DFT results

HSE06+D3 run on CuSbS3 (No. 148) finished: volume per atom = 20 Å3/atom
r2SCAN run on LaCuIn (P-62m) finished: volume per atom = 24 Å3/atom
r2SCAN+rVV10 run on IrIn3 (No. 136) finished: volume per atom = 22 Å3/atom
r2SCAN+U run on MgNiSiO4 (Pnma) finished: volume per atom = 10 Å3/atom
r2SCAN run on uranyl divanadate (No. 14) finished: volume per atom = 16 Å3/atom [experiment: volume 15.70 Å³/atom (diffraction)]
r2SCAN run on NbAs2 (C2/m) finished: volume per atom = 18 Å3/atom [experiment: volume 18.01 Å³/atom (295 K, diffraction)]
r2SCAN+rVV10 run on ScNiSi3 (No. 65) finished: volume per atom = 15 Å3/atom
r2SCANh run on Ba5Ga6O14 (No. 36) finished: volume per atom = 16 Å3/atom
r2SCAN run on CuHgF4 (I4/mcm) finished: volume per atom = 13 Å3/atom
r2SCAN0 run on Sr24Hf5SnO36 (P-3) finished: volume per atom = 15 Å3/atom
r2SCAN run on Cs2PbTe2 (No. 72) finished: volume per atom = 52 Å3/atom
r2SCAN run on Co3Ni12Si32 (No. 229), spin-restricted finished: volume per atom = 13 Å3/atom
r2SCAN run on YPtSn (P-62m) finished: volume per atom = 22 Å3/atom
r2SCAN run on AlGe (No. 61) finished: volume per atom = 20 Å3/atom
r2SCAN run on BaBe(PO4)F (Cc) finished: volume per atom = 12 Å3/atom [experiment: BaBe(PO4)F (P1): volume 12.49 Å³/atom (diffraction)]
optB86b-vdW run on Mg2RhCu3 (No. 166) finished: volume per atom = 15 Å3/atom